Relaxed structures from a DFT study of Mn on Zr's site in PbZrO3 (Pbam)

They can include metastable forms and reference structures, such as a clean host or a free molecule. Learned potentials proposed many of the starting structures, and made any amorphous part.

A periodic cell (MnO48Pb16Zr15, charge +3), relaxed in r2SCAN with forces of up to 0.15 eV/Å left:
80
Lattice="-5.9157 0 8.2202 5.9157 0 8.2202 0 11.8259 0" pbc="T T T"
O 0.453 3.245 1.732
O -0.167 8.974 1.76
Mn 1.387 4.631 2.102
O 0.179 5.808 2.172
O 0.082 0.17 2.368
O 1.518 4.211 3.832
Pb -1.778 4.454 3.992
Pb 1.092 1.518 4.078
O -1.343 1.896 4.087
O -1.639 7.713 4.113
O 1.307 9.965 4.105
Pb 1.796 7.442 4.211
Pb -1.174 10.277 4.282
O 0.101 0.1 5.732
O 2.965 5.867 5.779
O -2.871 5.806 5.852
O 0.147 6.057 6.03
O -2.794 11.671 6.038
O 3.052 11.759 6.025
Zr -1.543 1.498 6.161
Zr 4.409 1.489 6.167
Zr 1.443 4.461 6.195
Zr -1.425 7.33 6.189
Zr -4.378 10.371 6.17
Zr 1.544 10.395 6.174
O 0.141 2.879 6.314
O 3.094 3.078 6.28
O 2.679 8.659 6.328
O -0.325 9.117 6.312
O -3.284 8.59 6.37
O -2.889 2.982 6.565
O -1.145 1.136 8.209
Pb 1.204 1.533 8.173
Pb 4.208 4.336 8.226
O 1.751 4.702 8.197
O -1.795 7.047 8.232
O 4.142 7.018 8.204
Pb 1.728 7.407 8.156
Pb -1.265 10.32 8.218
Pb 4.726 10.263 8.174
O -4.728 10.684 8.21
O 1.138 10.681 8.204
O 4.729 1.311 8.262
Pb -4.677 1.561 8.255
Pb -1.776 4.372 8.336
Pb -4.184 7.377 8.29
O -4.161 4.842 8.443
O -3.167 8.684 10.031
O 2.83 8.773 9.967
O -0.136 8.908 10.004
O 0.28 2.747 10.09
O -2.709 3.113 10.141
O 3.243 3.136 10.094
Zr -1.538 1.419 10.271
Zr 4.271 1.355 10.288
Zr 1.427 4.455 10.285
Zr -1.399 7.404 10.273
Zr 4.359 7.491 10.264
Zr 1.466 10.317 10.288
Zr -4.398 10.351 10.282
O 2.849 0.03 10.405
O -0.132 5.771 10.408
O -2.947 11.794 10.427
O -3.121 5.762 10.525
O 2.999 5.88 10.585
O -0.034 11.764 10.68
Pb 1.144 1.464 12.241
Pb -1.836 4.304 12.158
O -1.267 1.868 12.332
O -1.669 7.658 12.302
O 1.357 9.943 12.336
O 1.653 4.086 12.36
Pb 1.748 7.389 12.536
Pb -1.194 10.363 12.456
O 0.034 0.013 14.035
O 0.133 5.987 14.287
Zr 1.456 4.405 14.389
Zr -1.419 7.299 14.37
O -0.267 9.022 14.571
O 0.156 2.871 14.69

A periodic cell (MnO48Pb16Zr15, charge +1, atomic moments summing to 2 μB), relaxed in r2SCAN with forces of up to 0.31 eV/Å left:
80
Lattice="-5.9157 0 8.2202 5.9157 0 8.2202 0 11.8259 0" pbc="T T T"
O -0.152 8.953 1.767
O 0.385 3.099 1.852
Zr -1.47 7.402 2.049
Mn 1.389 4.566 2.072
O 0.122 5.803 2.165
O 0.054 0.101 2.376
O 1.509 4.251 3.978
Pb -1.777 4.42 4.001
Pb 1.144 1.552 4.069
O -1.319 1.874 4.097
Pb 1.792 7.335 4.094
O -1.61 7.691 4.103
O 1.31 9.955 4.109
Pb -1.138 10.299 4.265
O 0.045 0.041 5.77
O 2.926 5.932 5.841
O -2.924 5.862 5.852
O -2.856 11.736 6.012
O 3.012 11.799 6.035
Zr 1.414 4.456 6.116
O 0.074 5.999 6.068
Zr -1.532 1.489 6.164
Zr 4.399 1.484 6.173
Zr -1.426 7.347 6.185
Zr -4.37 10.375 6.172
Zr 1.553 10.382 6.168
O 3.121 3.096 6.277
O -3.22 8.656 6.307
O -0.273 9.079 6.335
O 0.171 2.833 6.351
O 2.757 8.727 6.41
O -2.844 3.022 6.481
O -1.166 1.143 8.222
Pb 1.195 1.56 8.185
Pb 4.176 4.348 8.234
O 1.77 4.67 8.198
O 4.167 7.023 8.209
O -1.803 7.077 8.223
Pb 1.77 7.391 8.161
Pb 4.741 10.239 8.191
Pb -1.214 10.331 8.22
O -4.699 10.645 8.212
O 1.157 10.677 8.215
O 4.739 1.341 8.256
Pb -4.679 1.687 8.287
Pb -1.844 4.406 8.347
O -4.237 4.716 8.348
Pb -4.215 7.391 8.278
O 2.855 8.755 9.992
O -0.137 8.927 10.01
O 0.232 2.771 10.079
O 3.218 3.123 10.116
O -3.151 8.702 10.073
O -2.791 3.1 10.156
Zr -1.534 1.437 10.281
Zr 4.318 1.377 10.294
Zr 1.412 4.463 10.278
Zr -1.409 7.405 10.258
Zr 1.517 10.32 10.281
Zr -4.383 10.358 10.28
O 2.897 0.025 10.401
O -0.106 5.814 10.363
O -2.932 11.793 10.434
O -3.103 5.788 10.509
O 2.976 5.894 10.575
O -0.03 11.769 10.653
Pb -1.895 4.349 12.193
Pb 1.138 1.511 12.303
O -1.287 1.828 12.33
O 1.633 4.095 12.345
O -1.68 7.64 12.299
O 1.335 9.957 12.322
Pb -1.153 10.396 12.393
Pb 1.792 7.396 12.492
O 0.004 11.815 14.014
O 0.08 5.973 14.259
Zr 1.442 4.444 14.404
Zr -1.425 7.335 14.359
O 0.199 2.821 14.613
O -0.227 9.011 14.595

A periodic cell (MnO48Pb16Zr15, charge -1, atomic moments summing to 3.9 μB), relaxed in r2SCAN with forces of up to 0.18 eV/Å left:
80
Lattice="-5.9157 0 8.2202 5.9157 0 8.2202 0 11.8259 0" pbc="T T T"
O -0.169 8.987 1.803
O 0.283 2.898 1.923
Mn 1.442 4.455 2.058
Zr -1.463 7.42 2.054
O 0.006 0.026 2.414
O -0.135 5.923 2.364
Pb -1.593 4.536 3.855
Pb 1.16 1.624 3.966
O 1.554 4.184 4.027
Pb 1.663 7.177 3.992
O -1.299 1.831 4.108
O -1.707 7.764 4.129
O 1.32 9.98 4.11
Pb -1.121 10.426 4.148
O 2.906 5.936 5.848
O 0.017 11.818 5.811
O -2.97 5.887 5.868
O 0.005 5.935 5.944
O -2.867 11.757 6.007
O 3.028 11.783 6.049
Zr -1.518 1.494 6.15
Zr 1.425 4.455 6.139
Zr 1.555 10.371 6.136
Zr 4.408 1.485 6.16
Zr -1.435 7.364 6.171
Zr -4.351 10.383 6.189
O 3.109 3.07 6.317
O 0.17 2.832 6.373
O -3.2 8.678 6.39
O -0.187 8.994 6.419
O -2.869 2.989 6.491
O 2.815 8.779 6.503
Pb 1.236 1.549 8.149
O -1.134 1.13 8.217
O 4.725 1.248 8.234
Pb 4.194 4.425 8.163
O 1.759 4.687 8.205
O 4.14 6.998 8.229
O -1.792 7.054 8.215
Pb 1.754 7.473 8.195
Pb -1.183 10.289 8.193
Pb 4.723 10.297 8.176
O -4.707 10.636 8.219
O 1.167 10.708 8.221
Pb -4.654 1.754 8.272
Pb -1.841 4.381 8.3
O -4.236 4.609 8.327
Pb -4.183 7.36 8.272
O 2.797 8.794 9.944
O -3.137 8.721 10.037
O -0.139 8.924 10.008
O 0.314 2.71 10.081
O -2.62 3.078 10.14
O 3.239 3.188 10.128
Zr -1.483 1.39 10.264
Zr 4.386 1.482 10.263
Zr 1.416 4.461 10.281
Zr -1.435 7.392 10.272
Zr -4.373 10.351 10.278
Zr 1.546 10.37 10.28
O 2.929 0.07 10.412
O -0.162 5.766 10.359
O -2.95 11.816 10.429
O -3.123 5.88 10.517
O 2.872 5.962 10.653
O -0.009 11.752 10.696
Pb -1.859 4.343 12.124
Pb 1.173 1.542 12.294
O -1.266 1.83 12.33
O 1.481 4.09 12.341
O -1.627 7.639 12.309
O 1.371 9.956 12.331
Pb -1.118 10.347 12.428
Pb 1.792 7.413 12.453
O 0.012 11.803 14.019
O 0.023 5.937 14.345
Zr 1.443 4.449 14.362
Zr -1.46 7.348 14.358
O 0.168 2.829 14.643
O -0.22 9.011 14.57

A periodic cell (MnO48Pb16Zr15, charge -3, atomic moments summing to 4.2 μB), relaxed in r2SCAN with forces of up to 0.10 eV/Å left:
80
Lattice="-5.9157 0 8.2202 5.9157 0 8.2202 0 11.8259 0" pbc="T T T"
O 0.149 2.724 1.837
O -0.283 9.105 1.82
Mn 1.354 4.469 2.05
O 0.23 6.272 2.049
Zr -1.457 7.395 2.042
O 0.02 0.005 2.458
Pb 1.123 1.764 3.894
Pb 1.675 7.215 3.855
O -1.337 1.847 4.107
O 1.086 4.231 4.133
O -1.563 7.636 4.111
O 1.278 9.959 4.107
Pb -1.142 10.401 4.08
Pb -1.703 4.473 4.17
O -2.911 5.874 5.825
O -0.045 11.773 5.825
O 2.96 5.93 5.867
O -2.968 0.01 5.974
O 2.991 11.793 6.033
Zr 1.468 4.446 6.102
Zr 1.544 10.347 6.122
Zr -1.498 1.463 6.175
Zr 4.362 1.462 6.17
O 0.023 5.931 6.208
Zr -1.422 7.363 6.201
O -3.136 8.729 6.213
Zr -4.367 10.353 6.197
O -2.794 3.047 6.438
O 2.849 8.805 6.381
O -0.154 8.967 6.432
O 0.172 2.818 6.478
O 3.045 2.975 6.564
Pb 1.676 7.337 8.149
Pb -1.194 10.294 8.147
O -1.217 1.077 8.224
O 4.74 1.087 8.215
Pb 1.274 1.611 8.202
O -4.132 4.778 8.184
O 1.802 4.81 8.243
O 4.134 7.101 8.211
O -1.82 7.167 8.234
Pb 4.676 10.275 8.159
O 1.183 10.643 8.213
O -4.7 10.656 8.226
Pb -4.713 1.634 8.258
Pb -1.843 4.35 8.322
Pb 4.094 4.423 8.323
Pb -4.306 7.227 8.346
O 0.163 2.857 9.94
O 3.031 2.963 9.964
O -0.297 9.143 10.05
O -2.748 3.01 10.122
O 2.677 8.65 10.135
O 0.25 6.182 10.2
O -3.251 8.639 10.18
Zr 1.519 10.345 10.25
Zr -1.496 1.4 10.265
Zr 4.358 1.451 10.259
Zr 1.383 4.47 10.323
Zr -1.391 7.39 10.27
Zr -4.396 10.346 10.283
O 3.032 11.708 10.442
O -2.909 11.752 10.416
O 3.156 5.731 10.55
O -2.827 5.896 10.637
O 0.097 0.052 10.667
Pb -1.751 4.317 12.124
O -1.271 1.782 12.34
O 1.688 4.082 12.328
O -1.452 7.752 12.321
O 1.273 9.961 12.329
Pb 1.178 1.422 12.415
Pb 1.821 7.516 12.42
Pb -1.15 10.27 12.361
O 0.03 0.004 14.026
O 0.077 5.989 14.324
Zr -1.464 7.367 14.349
Zr 1.425 4.462 14.374
O 0.167 2.831 14.621
O -0.194 9.036 14.602

A periodic cell (MnO48Pb16Zr15, charge -2, atomic moments summing to 4.8 μB), relaxed in r2SCAN with forces of up to 0.17 eV/Å left:
80
Lattice="-5.9157 0 8.2202 5.9157 0 8.2202 0 11.8259 0" pbc="T T T"
O -0.127 8.947 1.765
O 0.244 2.67 1.903
Mn 1.334 4.485 2.009
Zr -1.431 7.401 2.063
O -0.111 5.93 2.356
O -0.077 11.736 2.407
Pb 1.182 1.669 3.89
Pb -1.704 4.527 3.97
Pb 1.706 7.202 4.035
O -1.331 1.797 4.111
O -1.659 7.792 4.12
O 1.323 9.982 4.112
O 1.637 4.063 4.157
Pb -1.149 10.434 4.169
O -2.916 5.88 5.738
O 2.942 5.935 5.809
O -0.008 11.794 5.85
O 0.026 5.94 5.968
O -2.896 11.767 6.012
Zr 1.548 10.369 6.14
O 3.027 11.771 6.058
Zr -1.514 1.482 6.152
Zr 4.395 1.48 6.157
Zr 1.425 4.434 6.164
Zr -1.43 7.369 6.165
Zr -4.365 10.368 6.189
O 0.148 2.842 6.434
O -3.197 8.678 6.383
O -0.183 8.987 6.424
O -2.842 3.006 6.456
O 3.101 3.038 6.47
O 2.792 8.758 6.464
O -1.162 1.122 8.225
O 4.729 1.14 8.218
Pb 1.228 1.522 8.171
Pb -4.691 1.612 8.247
Pb 4.187 4.383 8.196
O -4.129 4.806 8.163
O 1.805 4.773 8.234
O 4.145 7.018 8.225
O -1.779 7.06 8.21
Pb 1.762 7.463 8.204
Pb -1.189 10.282 8.196
Pb 4.71 10.295 8.217
O -4.727 10.694 8.219
O 1.182 10.701 8.221
Pb -1.86 4.372 8.265
Pb -4.182 7.342 8.278
O -3.094 8.781 10.022
O 2.791 8.775 9.992
O -0.148 8.984 10.002
O 0.273 2.743 10.079
O -2.659 3.098 10.095
O 3.21 3.142 10.053
Zr -1.52 1.417 10.261
Zr 4.385 1.46 10.259
Zr 1.419 4.454 10.28
Zr -1.428 7.395 10.284
Zr -4.388 10.335 10.284
Zr 1.526 10.351 10.279
O -3.029 0.055 10.405
O 2.884 0.056 10.435
O -0.059 5.852 10.384
O -2.983 5.994 10.636
O 2.914 5.941 10.672
O -0.024 11.781 10.673
Pb -1.937 4.396 12.1
Pb 1.168 1.486 12.263
O -1.33 1.804 12.33
O 1.609 4.055 12.312
O -1.567 7.759 12.333
O 1.332 9.981 12.339
Pb 1.798 7.389 12.409
Pb -1.139 10.333 12.417
O 0.032 0.011 14.019
O 0.076 5.995 14.267
Zr 1.432 4.443 14.361
Zr -1.441 7.363 14.363
O -0.23 9.048 14.597
O 0.138 2.864 14.655

A periodic cell (MnO48Pb16Zr15, atomic moments summing to 2.9 μB), relaxed in r2SCAN with forces of up to 0.24 eV/Å left:
80
Lattice="-5.9157 0 8.2202 5.9157 0 8.2202 0 11.8259 0" pbc="T T T"
O -0.122 8.922 1.764
O 0.269 2.998 1.889
Mn 1.452 4.468 2.067
Zr -1.381 7.321 2.056
O 0.077 5.798 2.156
O 0.014 0.049 2.385
Pb 1.127 1.596 4.018
O 1.534 4.227 3.981
Pb -1.737 4.404 3.967
O -1.331 1.865 4.103
Pb 1.753 7.258 4.064
O -1.602 7.669 4.1
O 1.319 9.981 4.111
Pb -1.125 10.322 4.258
O 0.033 0.033 5.805
O 2.949 5.907 5.798
O -2.922 5.86 5.877
O 0.068 5.978 6.04
O -2.862 11.738 5.992
O 3.035 11.776 6.037
Zr 1.427 4.452 6.144
Zr -1.538 1.486 6.159
Zr 4.399 1.488 6.168
Zr -1.416 7.348 6.186
Zr -4.368 10.374 6.19
Zr 1.561 10.375 6.154
O 3.103 3.073 6.281
O -3.205 8.668 6.292
O 0.16 2.844 6.355
O -0.256 9.064 6.351
O -2.847 3.026 6.469
O 2.771 8.734 6.457
O -1.189 1.169 8.227
O 4.713 1.298 8.24
Pb 1.186 1.56 8.185
Pb 4.211 4.352 8.244
O 1.761 4.682 8.198
O 4.17 7.012 8.214
O -1.784 7.065 8.222
Pb 1.789 7.439 8.234
Pb 4.728 10.234 8.225
Pb -1.194 10.313 8.224
O -4.705 10.631 8.214
O 1.168 10.684 8.218
Pb -4.689 1.75 8.305
Pb -1.841 4.417 8.312
Pb -4.197 7.361 8.317
O -4.241 4.642 8.352
O -3.123 8.734 10.046
O 2.867 8.775 9.996
O -0.126 8.934 10.007
O 0.187 2.801 10.059
O 3.185 3.13 10.118
O -2.869 3.13 10.163
Zr -1.546 1.448 10.287
Zr 4.348 1.422 10.277
Zr 1.407 4.464 10.272
Zr -1.418 7.406 10.273
Zr 1.545 10.326 10.277
Zr -4.38 10.358 10.284
O -2.964 0.008 10.429
O 2.898 0.054 10.409
O -0.097 5.83 10.374
O -3.088 5.852 10.506
O 2.963 5.905 10.57
O -0.038 11.801 10.641
Pb -1.875 4.397 12.218
Pb 1.144 1.484 12.287
O -1.302 1.842 12.32
O 1.608 4.107 12.337
O -1.66 7.656 12.307
O 1.33 9.972 12.318
Pb -1.145 10.374 12.406
Pb 1.826 7.423 12.473
O 0.022 0.008 13.981
O 0.072 5.976 14.278
Zr 1.438 4.446 14.371
Zr -1.435 7.349 14.364
O 0.166 2.851 14.625
O -0.24 9.032 14.575

A periodic cell (MnO48Pb16Zr15, charge +2, atomic moments summing to 1.1 μB), relaxed in r2SCAN with forces of up to 0.25 eV/Å left:
80
Lattice="-5.9157 0 8.2202 5.9157 0 8.2202 0 11.8259 0" pbc="T T T"
O -0.145 8.941 1.734
O 0.362 3.136 1.785
Mn 1.395 4.602 2.087
O 0.13 5.828 2.204
O 0.055 0.097 2.371
Pb 1.143 1.575 4.028
O 1.491 4.205 3.956
Pb -1.727 4.427 3.951
O -1.321 1.868 4.093
O -1.655 7.713 4.119
O 1.314 9.938 4.094
Pb 1.787 7.389 4.183
Pb -1.169 10.322 4.276
O 0.071 0.058 5.771
O 2.989 5.863 5.8
O -2.865 5.798 5.85
O 0.137 6.046 6.042
O -2.807 11.67 6.026
O 3.065 11.733 6.021
Zr 1.435 4.441 6.118
Zr -1.534 1.487 6.158
Zr 4.4 1.487 6.167
Zr -1.415 7.319 6.173
Zr -4.392 10.387 6.183
Zr 1.542 10.39 6.16
O 3.069 3.037 6.282
O 2.672 8.647 6.326
O -0.329 9.097 6.317
O 0.12 2.87 6.371
O -3.325 8.556 6.426
O -2.904 2.975 6.565
O -1.162 1.122 8.218
O 4.73 1.266 8.248
Pb 1.202 1.555 8.169
Pb 4.202 4.354 8.227
O 1.754 4.7 8.185
O -1.791 7.023 8.227
O 4.151 7.022 8.199
Pb 1.746 7.393 8.159
Pb -1.229 10.333 8.216
Pb 4.708 10.264 8.189
O 1.168 10.642 8.205
O -4.735 10.692 8.209
Pb -4.69 1.667 8.28
Pb -1.791 4.37 8.318
Pb -4.123 7.326 8.31
O -4.21 4.9 8.379
O -3.192 8.655 9.98
O 2.843 8.748 9.999
O -0.139 8.912 10.028
O 0.241 2.753 10.065
O -2.792 3.091 10.122
O 3.212 3.114 10.092
Zr -1.542 1.43 10.274
Zr 4.305 1.379 10.278
Zr 1.428 4.449 10.254
Zr -1.396 7.385 10.28
Zr 4.427 7.43 10.265
Zr 1.501 10.31 10.285
Zr -4.413 10.365 10.267
O 2.886 0.022 10.408
O -0.104 5.801 10.377
O -2.929 11.769 10.434
O -3.105 5.799 10.577
O 3.005 5.86 10.561
O -0.014 11.767 10.661
Pb 1.148 1.483 12.239
Pb -1.876 4.353 12.179
O -1.28 1.814 12.325
O 1.617 4.093 12.337
O -1.683 7.673 12.298
O 1.385 9.929 12.34
Pb -1.198 10.382 12.438
Pb 1.761 7.415 12.489
O 0.049 0.013 14.004
Zr 1.454 4.431 14.344
O 0.129 6.012 14.263
Zr -1.417 7.326 14.37
O -0.294 9.058 14.558
O 0.144 2.879 14.688

A periodic cell (MnO48Pb16Zr15, charge +2, atomic moments summing to 2.9 μB), relaxed in r2SCAN with forces of up to 0.23 eV/Å left:
80
Lattice="-5.9157 0 8.2202 5.9157 0 8.2202 0 11.8259 0" pbc="T T T"
O 0.414 3.104 1.83
O -0.132 8.942 1.755
Mn 1.375 4.592 2.077
O 0.098 5.79 2.183
O 0.044 0.096 2.374
Pb 1.146 1.553 4.029
O 1.505 4.225 3.973
Pb -1.763 4.432 3.961
O -1.323 1.885 4.095
O -1.607 7.704 4.11
O 1.31 9.958 4.108
Pb 1.774 7.399 4.2
Pb -1.151 10.307 4.288
O 0.084 0.07 5.777
O -2.863 5.808 5.839
O 3.008 5.851 5.808
O -2.798 11.68 6.011
O 3.082 11.728 6.032
Zr 1.415 4.451 6.117
O 0.157 6.076 6.056
Zr -1.526 1.493 6.161
Zr 4.409 1.489 6.168
Zr -1.428 7.342 6.185
Zr -4.365 10.379 6.177
Zr 1.551 10.393 6.175
O 3.064 3.04 6.316
O -3.258 8.61 6.325
O 2.676 8.644 6.332
O -0.313 9.107 6.331
O 0.118 2.884 6.38
O -2.893 2.978 6.536
O -1.161 1.127 8.217
Pb 1.212 1.561 8.167
Pb 4.168 4.341 8.212
O 1.757 4.714 8.197
O -1.803 7.03 8.225
O 4.162 7.021 8.204
Pb 1.742 7.395 8.182
Pb -1.228 10.332 8.228
Pb 4.744 10.273 8.211
O -4.706 10.65 8.211
O 1.168 10.66 8.214
O 4.732 1.287 8.255
Pb -4.678 1.672 8.271
Pb -1.869 4.416 8.323
O -4.229 4.782 8.348
Pb -4.221 7.397 8.293
O -3.121 8.725 10.043
O 2.871 8.771 9.992
O -0.109 8.89 9.991
O 0.255 2.75 10.072
O -2.757 3.124 10.125
O 3.223 3.129 10.092
Zr -1.524 1.423 10.271
Zr 4.307 1.373 10.288
Zr 1.406 4.461 10.274
Zr -1.421 7.414 10.273
Zr 4.432 7.429 10.271
Zr 1.51 10.307 10.285
Zr -4.381 10.357 10.283
O -2.961 0.002 10.436
O 2.876 0.035 10.424
O -0.151 5.772 10.387
O -3.12 5.785 10.529
O 2.972 5.896 10.583
O -0.029 11.763 10.659
Pb 1.156 1.479 12.243
Pb -1.908 4.365 12.161
O -1.288 1.846 12.326
O 1.636 4.084 12.342
O -1.663 7.659 12.306
O 1.346 9.943 12.331
Pb 1.774 7.407 12.511
Pb -1.17 10.372 12.455
O 0.054 0.027 14.012
O 0.151 6.034 14.249
Zr 1.442 4.435 14.383
Zr -1.415 7.33 14.37
O -0.277 9.06 14.568
O 0.134 2.889 14.672

A periodic cell (MnO48Pb16Zr15, charge +3, atomic moments summing to 2 μB), relaxed in r2SCAN with forces of up to 0.19 eV/Å left:
80
Lattice="-5.9157 0 8.2202 5.9157 0 8.2202 0 11.8259 0" pbc="T T T"
O 0.318 3.144 1.719
O -0.131 8.952 1.757
Mn 1.361 4.548 2.013
O 0.168 5.827 2.091
O 0.066 0.09 2.336
O 1.383 4.148 3.946
Pb -1.736 4.398 3.964
Pb 1.151 1.411 4.08
O -1.306 1.846 4.101
Pb 1.792 7.437 4.126
O -1.562 7.635 4.092
O 1.319 9.975 4.098
Pb -1.152 10.262 4.279
O 3.198 5.626 5.532
O 0.091 0.046 5.802
O -2.817 5.789 5.885
O 3.012 2.988 6.011
O -2.841 11.702 5.992
O 3.091 11.723 5.982
O 0.24 6.104 6.087
Zr -4.371 10.37 6.145
Zr -1.549 1.481 6.153
Zr 4.437 1.477 6.196
Zr 1.365 4.416 6.176
Zr -1.406 7.322 6.185
Zr 1.574 10.357 6.171
O -3.224 8.63 6.275
O 2.656 8.551 6.292
O -0.287 9.095 6.319
O 0.083 2.899 6.418
O -2.906 2.953 6.524
O -1.169 1.108 8.224
O 4.685 1.278 8.228
Pb 1.226 1.53 8.157
O 1.833 4.676 8.16
O -1.781 7.049 8.234
O 4.146 7.001 8.157
Pb -4.222 7.401 8.237
Pb 1.727 7.399 8.219
Pb -1.223 10.278 8.183
Pb 4.752 10.251 8.227
O -4.703 10.64 8.189
O 1.178 10.653 8.215
Pb -4.67 1.684 8.252
Pb -1.808 4.45 8.374
Pb 4.242 4.433 8.372
O -4.168 4.782 8.379
O 0.276 2.751 9.986
O 2.864 8.753 10.012
O -0.126 8.917 9.997
O 3.229 3.103 10.129
O -3.142 8.666 10.087
Zr -1.471 1.388 10.235
Zr 4.318 1.363 10.292
O -2.811 3.078 10.254
Zr 1.421 4.433 10.286
Zr -1.386 7.384 10.288
Zr 4.443 7.426 10.261
Zr -4.354 10.344 10.262
Zr 1.514 10.307 10.297
O 2.884 0.023 10.426
O -0.071 5.795 10.364
O 3.072 5.818 10.48
O -2.901 11.792 10.473
O -2.985 5.638 10.66
O -0.012 11.823 10.727
Pb -2.313 4.092 12.216
Pb 1.229 1.527 12.261
O -1.206 2.178 12.301
O 1.646 4.125 12.345
O -1.623 7.717 12.299
O 1.327 9.917 12.319
Pb -1.212 10.321 12.418
Pb 1.78 7.396 12.524
O 0.034 0.076 13.932
O 0.22 6.071 14.284
Zr -1.38 7.317 14.331
Zr 1.465 4.432 14.389
O -0.273 9.044 14.558
O 0.143 2.895 14.725

A periodic cell (MnO48Pb16Zr15, charge +3, atomic moments summing to 1.9 μB), relaxed in r2SCAN with forces of up to 0.16 eV/Å left:
80
Lattice="-5.9157 0 8.2202 5.9157 0 8.2202 0 11.8259 0" pbc="T T T"
O 0.462 3.254 1.768
O -0.175 9 1.78
Mn 1.334 4.653 2.193
O 0.073 5.832 2.25
O 0.087 0.175 2.348
O 1.486 4.254 3.929
Pb -1.793 4.424 4.044
Pb 1.135 1.501 4.148
O -1.337 1.894 4.098
O -1.632 7.745 4.103
O 1.294 10.003 4.09
Pb 1.751 7.457 4.248
Pb -1.15 10.262 4.231
O 0.039 0.063 5.745
O -3.003 5.943 5.783
O 2.896 5.943 5.811
O 2.964 0.037 5.989
O 0.03 5.987 6.047
O -2.935 0.029 6.066
Zr -1.516 1.517 6.172
Zr 4.406 1.494 6.171
O 3.179 3.17 6.228
Zr 1.408 4.492 6.191
Zr -1.466 7.363 6.168
Zr -4.361 10.372 6.153
Zr 1.545 10.399 6.179
O 0.233 2.818 6.312
O 2.721 8.711 6.33
O -0.261 9.074 6.317
O -3.147 8.738 6.44
O -2.717 3.172 6.564
O -1.114 1.122 8.206
Pb 1.243 1.55 8.179
Pb 4.208 4.33 8.24
O 1.775 4.691 8.203
O -1.832 6.876 8.228
O 4.165 7.022 8.208
Pb 1.75 7.412 8.191
Pb -4.269 7.45 8.239
Pb 4.738 10.249 8.18
Pb -1.247 10.34 8.2
O -4.742 10.713 8.208
O 1.157 10.695 8.208
O 4.75 1.386 8.256
Pb -4.666 1.534 8.253
O -4.234 4.836 8.296
Pb -2.015 4.489 8.414
O -3.123 8.718 9.989
O 2.837 8.763 9.985
O -0.124 8.886 9.981
O 0.29 2.725 10.068
O -2.688 3.148 10.065
O 3.26 3.168 10.098
Zr -1.475 1.419 10.26
Zr 4.294 1.382 10.304
Zr 1.402 4.44 10.28
Zr -1.423 7.421 10.278
Zr 4.422 7.44 10.265
Zr 1.506 10.328 10.285
Zr -4.37 10.374 10.269
O -2.932 -0.001 10.407
O 2.888 0.03 10.385
O -0.155 5.767 10.368
O -3.174 5.739 10.487
O 2.921 5.948 10.611
O -0.046 11.741 10.668
Pb 1.17 1.534 12.337
O -1.28 1.895 12.315
O 1.652 4.071 12.341
Pb -1.851 4.339 12.286
O -1.696 7.631 12.287
O 1.353 9.972 12.329
Pb 1.764 7.352 12.387
Pb -1.174 10.394 12.41
O -0.047 11.798 14.021
O -0.029 5.874 14.187
Zr 1.415 4.457 14.405
Zr -1.434 7.332 14.363
O 0.272 2.769 14.569
O -0.205 8.983 14.609

A periodic cell (MnO48Pb16Zr15, charge +3), relaxed in r2SCAN with forces of up to 0.22 eV/Å left:
80
Lattice="-5.9157 0 8.2202 5.9157 0 8.2202 0 11.8259 0" pbc="T T T"
O 0.432 3.266 1.706
O -0.163 8.969 1.76
Mn 1.407 4.626 2.087
O 0.236 5.841 2.137
O 0.104 0.149 2.369
O 1.513 4.218 3.817
Pb -1.775 4.431 3.999
Pb 1.116 1.494 4.075
O -1.321 1.877 4.083
O -1.635 7.676 4.102
O 1.323 9.949 4.098
Pb 1.785 7.465 4.225
Pb -1.161 10.28 4.279
O 0.121 0.089 5.731
O 2.997 5.832 5.772
O -2.842 5.777 5.852
O 0.175 6.062 6.033
O -2.779 11.651 6.018
O 3.091 11.721 6.013
O 3.068 3.042 6.126
Zr -1.531 1.488 6.153
Zr 4.417 1.491 6.175
Zr 1.447 4.447 6.196
Zr -1.415 7.311 6.185
Zr -4.371 10.366 6.165
Zr 1.554 10.389 6.169
O 0.129 2.88 6.332
O -3.296 8.559 6.347
O 2.668 8.627 6.304
O -0.321 9.101 6.301
O -2.9 2.945 6.563
O -1.136 1.103 8.202
Pb 1.2 1.539 8.171
Pb -4.656 1.594 8.241
O 1.788 4.654 8.187
O -1.798 7.047 8.222
O 4.163 7.019 8.191
Pb 1.723 7.396 8.158
Pb -1.254 10.309 8.204
Pb 4.742 10.263 8.166
O -4.714 10.654 8.199
O 1.157 10.654 8.199
O 4.729 1.279 8.251
Pb 4.207 4.418 8.348
Pb -4.184 7.361 8.285
Pb -1.78 4.361 8.351
O -4.163 4.828 8.395
O 0.258 2.758 10.045
O -3.177 8.648 10.028
O 2.818 8.732 9.973
O -0.142 8.909 9.993
O -2.753 3.053 10.123
O 3.226 3.079 10.1
Zr 4.289 1.329 10.28
Zr -1.531 1.403 10.264
Zr 1.424 4.433 10.293
Zr -1.384 7.39 10.267
Zr 4.373 7.488 10.264
Zr -4.385 10.34 10.271
Zr 1.473 10.304 10.284
O -0.066 5.808 10.362
O -2.911 11.751 10.436
O 2.896 11.8 10.409
O -3.072 5.688 10.472
O 3.107 5.784 10.48
O 0.003 11.769 10.674
Pb -1.873 4.253 12.228
Pb 1.156 1.445 12.256
O -1.236 1.853 12.319
O 1.668 4.1 12.348
O -1.665 7.637 12.29
O 1.371 9.916 12.332
Pb 1.737 7.41 12.549
Pb -1.199 10.357 12.451
O 0.058 0.014 14.008
O 0.164 6.008 14.263
Zr 1.465 4.407 14.39
Zr -1.414 7.294 14.36
O -0.271 9.026 14.544
O 0.164 2.865 14.671
